1. ZrTiC2 in Pmmn: MACE-MPA-0 (machine-learned potential) V/N 12 A^3/atom
2. rhombohedral aluminium carbide in R-3m, (0001) biaxial strain, ε = -1.5%: PET-OMAD-S (machine-learned potential) V/N 11 A^3/atom; vs lab value: unstrained Al4C3 (R-3m): volume = 11.42 Å³/atom (diffraction)
3. Janus SnSSe: PBE+D3(BJ) (remark: doubtful) static dielectric constant 18
4. vanadium trioxide (V2O3) in R-3m, (0001) biaxial strain, ε = +1.6%: DFT-PBE density of electronic states g(E) within roughly 0.2 eV on either side of the Fermi level 0.417 states/eV per atom
5. Na2LiSc3S6 in P2/m, under 10 GPa pressure: DFT-PBE unit-cell parameter a 6.194 angstrom, b-axis length 3.644 angstrom, lattice parameter c 8.853 angstrom, calculated density 3.160 g/cm³, nearest-neighbor distance averaged over all atoms 2.487 angstrom, minimum first-shell distance around Li 2.404 angstrom
6. HfSSe in P3m1: PBE+D3(BJ) formation energy per atom -1.5 eV per atom
7. PtCoOSe in R3m, +0.75% uniaxial strain along [1-100]: DFT-PBE (remark: doubtful) density of electronic states g(E) within roughly 0.2 eV on either side of the Fermi level 0.436 states/eV per atom
8. MgGeO3 in R-3, on the lattice of MgSnO3: DFT-PBE B0 75 GPa; vs lab value: unstrained MgGeO3 (ilmenite, R-3): bulk modulus = 195 GPa
9. ordered CdS0.8Se0.2 in R3m: DFT-PBEsol calculated density 5.005 g/cm³, nearest-neighbor distance averaged over all atoms 2.538 angstrom, unit-cell parameter a 4.165 angstrom, lattice parameter c 50.97 angstrom, mean distance between the cadmium site and the 4 closest atoms 2.551 angstrom
10. Si2CGe in P-4m2, (001) biaxial strain, ε = +1%: LDA (VWN) density of electronic states g(E) within roughly 0.2 eV on either side of the Fermi level 0.178 states/eV per atom
11. MgSc2PbO6 in P-6m2: HSEsol calculated E_gap 1.9 eV
12. ScGe2SbSe5 in P3m1: GLLB-SC (remark: doubtful) electron effective mass m* 0.59 mₑ
13. Cd3CS in Pmmm: SevenNet-l3i5 (machine-learned potential) V/N 21 A^3/atom
14. CsCl-type cobalt monosilicide: PET-OMat-S (machine-learned potential) (remark: without LO-TO splitting) highest-frequency Γ mode without LO–TO splitting 266 cm-1; vs lab value: CoSi (B20 cubic, P213): highest zone-centre phonon = 423.4 cm⁻¹ (single crystal, 40 K, inelastic neutron scattering)
15. ordered In0.875Ga0.125P0.5As0.5 in Pmm2: DFT-PBE calculated E_gap 0.0 eV
16. hexagonal Ni2In in P63/mmc, at 2 GPa: DFT (LDA) (remark: doubtful) density of electronic states g(E) within roughly 0.2 eV on either side of the Fermi level 0.639 states/eV per atom
17. RbSrInP2 in P-4m2: PET-MAD-S 1.6 (machine-learned potential) GH 8.78 GPa, Hill-averaged Young's modulus 23.03 GPa, C11 39.86 GPa, C12 21.95 GPa, C13 8.31 GPa, C33 31.46 GPa
18. ordered Mg0.4Zn0.6O in Cm, (001) biaxial strain, ε = -1.5%: DFT-r2SCAN unit-cell parameter a 10.51 angstrom, b-axis length 3.184 angstrom, lattice parameter c 7.917 angstrom, calculated density 4.608 g/cm³, nearest-neighbor distance averaged over all atoms 1.959 angstrom, minimum first-shell distance around Mg 1.950 angstrom
19. AgTaS3 in R3c: DFT-r2SCAN formation energy per atom -0.7 eV per atom
20. Mg2AsI in R3m: DFT-HSE06 calculated Eg (direct) 1.409 eV
21. MgLa2Ge2 in P4/mbm, -3% [110] uniaxial strain: DFT-PBEsol calculated E_gap 0.0 eV
22. Ge2As2Te5 in P-3m1, +2.4% biaxial strain in (0001), no Poisson relaxation: rev-vdW-DF2 nearest-neighbor distance averaged over all atoms 2.953 angstrom, minimum first-shell distance around As 2.889 angstrom, distance from arsenic to the furthest atom in its first coordination sphere 3.069 angstrom
23. ordered W0.5Mo0.5S2 in P-6m2, under 2 GPa pressure: PBE+D3(BJ) (remark: without LO-TO splitting) highest-frequency Γ mode without LO–TO splitting 472 cm-1
24. NiAl5 in Immm, under 1.5 GPa pressure: DFT-PBEsol calculated density 3.566 g/cm³, nearest-neighbor distance averaged over all atoms 2.539 angstrom, mean distance between the nickel site and the 12 closest atoms 2.732 angstrom